Q: What does LAK give for ordered AlAs0.75Sb0.25 in R3m, #160?
A: The hole mass (harmonic mean over directions) is 0.282 m_e.

Q: What does r2SCAN+D3(BJ) give for InLuTe3 in Cmc2_1, #36?
A: The hole mass (harmonic mean over directions) is 0.375 m_e.

Task: estimate the r2SCAN result for HgCuNaSiS4 in I-4, #82 (with the lattice vectors of CuAgHgSiS4).
Answer: calculated smallest direct gap 0.970 eV

Q: What does PBEsol give for wolframite InTaO4 in P2/c (-3% uniaxial strain along [100], other dimensions held)?
A: The static dielectric constant is 17.1.

Q: What does MACE-MPA-0 (machine-learned potential) give for Rb3CrH6 in Fm-3m (remark: without LO-TO splitting)?
A: The highest zone-center phonon frequency is 1525 cm-1.

Task: estimate the PBEsol result for MnCO3 in P2/c, #13 (parallel (FM) spin order).
Answer: volume 10.5 Å³/atom
In experiments on MnCO3 (R-3c), the volume is 10.29 Å³/atom (295 K, diffraction).

Task: estimate the AK13 result for CuBa2Si2O7 in P-42_1m, #113 (under 6 GPa pressure).
Answer: net magnetic moment 0.08 μB/atom

Task: estimate the HSE12+SOC result for Ga2NbV2 in P4/mbm, #127 (ε_[110] = -1.6%, uniaxial).
Answer: calculated band gap 0.00 eV

Q: What does HSE06 give for Mg4Na2KCsAs4 in I4mm, #107 (remark: doubtful)?
A: The hole mass (harmonic mean over directions) is 0.610 m_e.

Q: What does HSE06+BSE give for hexagonal Gd2O3 in P-3m1, #164 (+1% biaxial strain parallel to (10-10)) (remark: doubtful)?
A: The binding energy of the lowest direct exciton is 0.778 eV.

Q: What does PET-OMat-S (machine-learned potential) give for W2Ir3Co3 in P-6m2?
A: The shear modulus (Hill average) is 161.9 GPa, the Young's modulus (Hill average) is 411.0 GPa, the elastic constant C11 is 533.2 GPa, the elastic constant C12 is 182.8 GPa, the elastic constant C13 is 173.2 GPa and the elastic constant C33 is 548.7 GPa.

Task: estimate the PBEsol result for TaCo8 in I4/mmm (no spin).
Answer: lattice constant a 7.445 Å, lattice constant c 3.475 Å, density 11.25 g/cm³ and mean distance to the nearest neighbour 2.399 Å

Q: What does r2SCAN give for NbIr in P4/mmm (+1% uniaxial strain along [001])?
A: The lattice constant a is 2.851 Å, the lattice constant c is 3.915 Å, the density is 14.88 g/cm³, the mean distance to the nearest neighbour is 2.810 Å, the shortest distance from Nb to its first shell of neighbours is 2.810 Å and the longest distance from Nb to its first shell of neighbours is 2.851 Å.
In experiments on unstrained NbIr (L1_0, P4/mmm), the density is 15.2 g/cm³. In experiments on unstrained NbIr (P4/mmm), a = 2.848, c = 3.863 Å (diffraction).

Task: estimate the MACE-MPA-0+D3(BJ) (machine-learned potential) result for SnTiSr3O7 in I4mm, #107.
Answer: volume 13.7 Å³/atom

Q: What does PBEsol give for Al3In3P2As4 in P3m1, #156?
A: The volume is 24.6 Å³/atom.

Task: estimate the PBEsol result for SnAg4Sc in F-43m, #216.
Answer: volume 19.0 Å³/atom

Q: What does PBEsol give for a sheet of Sn2SSe (+1.5% biaxial strain in its plane)?
A: The hole mass (harmonic mean over directions) is 0.180 m_e, the energy relative to the unstrained cell is 3.546 meV/atom and the mean in-plane stress, positive in tension is 0.853 N/m.

Q: What does MACE-MPA-0 (machine-learned potential) give for SnPb2HgTe4 in P2/m, #10?
A: The volume is 33.0 Å³/atom.

Q: What does PBEsol give for Pt4CaSrSb4 in P4mm, #99 (+1.5% biaxial strain parallel to (001))?
A: The volume is 22.9 Å³/atom.

Task: estimate the r2SCAN result for AlRuSr2O6 in Fm-3m, #225 (+1% biaxial strain parallel to (001)) (remark: not the ground state).
Answer: largest spin moment on one atom 1.967 μB, energy relative to the unstrained cell 2.235 meV/atom and mean in-plane stress, positive in tension 3.317 GPa

Q: What does EAM (force field) give for Ni3PdPt2 in P3m1, #156?
A: The bulk modulus is 179 GPa.

Q: What does BEEF-vdW give for Mn2NiZnC in P4/mmm (spins parallel)?
A: The largest spin moment on one atom is 2.246 μB.

Q: What does HSE06 give for TbNaO2 in Imma, #74?
A: The largest spin moment on one atom is 5.889 μB.

Q: What does HSE06 give for Cu4Ru5Nb3 in Pmmm, #47?
A: The formation energy is -0.12 eV/atom.